DFT results

formula, symmetry, method, volume [Å³ per atom], experiment
BaY2MgO5, Immm, r2SCAN, 14, -
Mg3AlP3, P2/m, r2SCAN, 22, -
C15 LaOs2, Fd-3m, r2SCAN, 19, volume = 19.29 Å³/atom (diffraction)
TlNbO4, P2/c, r2SCAN+rVV10, 13, -
Ag3ICl2, Cmcm, r2SCAN+rVV10, 23, -
TiSe3, P21/m, vdW-DF-cx, 24, -
ordered K0.5Na0.5MgCl3, R3, r2SCAN+rVV10, 23, -
Zr5Ge3, P63/mcm, r2SCAN, 20, -
LaEuPd6, P4/mmm, r2SCAN, 18, -
La3Bi, Pm-3m, PBE, 33, -
NOF, R-3m, r2SCAN+D4, 15, -
M'-DyTaO4, -, r2SCAN, 12, volume = 12.36 Å³/atom (diffraction)